DFT results

Formula, Symmetry, Functional, Result, experiment
monoclinic BaSrBi2O6, P21, r²SCAN shifted to the HSE06 gap, calculated onset above band gap 0.82 eV; onset of direct absorption at 10 per μm 2.04 eV; direct absorption at 589 nm 27 per μm; efficiency of an ideal solar cell 0.5 μm thick by direct absorption 11.6 %, -
orthorhombic La4Ni2Ag, Cmcm, r²SCAN, permittivity at 633 nm (ε1) -5.7; permittivity at 633 nm (ε2) 14, -
Mn3GaC2, P63/mmc, r²SCAN, largest spin moment within a sphere 2.47 μB; mean spin splitting in the top 1 eV of filled states 0.023 eV; mean spin splitting in the bottom 1 eV of empty states 0.021 eV; largest spin polarisation of a current 0.0 %; best other order less best altermagnet 8.2 meV per magnetic atom, -
monoclinic NaIBr4, C2/c, HSE06, calculated least direct gap 2.74 eV; calculated band gap with spin-orbit coupling 2.59 eV; calculated least direct gap with spin-orbit coupling 2.62 eV, -
orthorhombic SrEuZnTe3, Cmcm, r²SCAN+rVV10, "sizes of spin moments (with spin-orbit coupling, Eu) 6.86 μB; net spin moment (with spin-orbit coupling) 6.98 μB per formula unit", -
orthorhombic HfPd2, Cmcm, r²SCAN, permittivity at 633 nm (ε1) 6.6; permittivity at 633 nm (ε2) 18, -
rhombohedral CsAsPo2, R-3m, r²SCAN+rVV10, calculated band gap 0.29 eV, -
YbPd2Ge2, I4/mmm, r²SCAN, colour CIELAB (L*) 78; colour CIELAB (a*) 2; colour CIELAB (b*) 17; colour CIELAB (C*) 17, -
YCu3O2(SeO3)2Cl, Pmmn, r²SCAN shifted to the HSE06 gap, refractive index at long wavelengths 1.94; electronic permittivity 3.75; refractive index at 589 nm 1.99; birefringence at long wavelengths 0.067; birefringence at 589 nm 0.078; Abbe number 25, -
triclinic C12H17NOZn, P-1, HSE06, calculated least direct gap 2.92 eV; calculated band gap with spin-orbit coupling 2.86 eV, -
monoclinic La2Au2Ga3, C2/m, r²SCAN, mean Bader charge (La) 1.48 e; mean Bader charge (Au) -1.20 e; mean Bader charge (Ga) -0.19 e, -
monoclinic Ac2CdZrO6, P21/c, r²SCAN, nearest neighbours (Zr–O) 2.09 Å; nearest neighbours (Cd–O) 2.31 Å; nearest neighbours (Ac–O) 2.48 Å, -
tetragonal Na2SrZrF8, I-4, r²SCAN, "electrons per atom (filled shells, Zr 4d) 1.4; band centre from the valence band top (filled shells, Zr 4d) -2.59 eV; electrons per atom (filled shells, F 2p) 5.7; band centre from the valence band top (filled shells, F 2p) -1.28 eV", -
orthorhombic SrSiN2, Cmce, r²SCAN, volume 13.7 Å³/atom, SrSiN2 (P21/c): volume 13.81 Å³/atom (diffraction)
orthorhombic ScAu4Si2, Cmmm, r²SCAN, wavelength (dip in reflectance) 500 nm; reflectance (dip in reflectance) 50 %, -
Ca2LaMn3O9, Pnma, r²SCAN+U, states at the Fermi level 0.13 per eV per atom, -
Ag2MnAlS4, I-4, r²SCAN, bulk modulus 66 GPa, -
tetragonal La2Sc4Ge3O2, I4/mmm, r²SCAN, interband ε2 (0.5 eV) 25; interband ε2 (0.75 eV) 18; interband ε2 (1 eV) 14; interband ε2 (1.25 eV) 14; interband ε2 (1.5 eV) 13; interband ε2 (2 eV) 12, -
monoclinic Na5HfAs3, P21/c, r²SCAN, distance to the next valence band 0.00 eV, -
orthorhombic YGaAl4, Immm, r²SCAN, interband ε2 (3 eV) 16; interband ε2 (5 eV) 4.7, -
orthorhombic NaTiF4, Pbcn, r²SCAN+U, net magnetic moment 0.00 μB/atom, -
monoclinic Hf4GeP7, Pm, r²SCAN, volume 16.6 Å³/atom, -
CaYCu2Ge2, P-3m1, r²SCAN, colour CIELAB (L*) 80; colour CIELAB (a*) -4; colour CIELAB (b*) 19; colour CIELAB (C*) 19, -
NaAgC5O5·2H2O, Pbcm, HSE06, calculated band gap 2.52 eV, -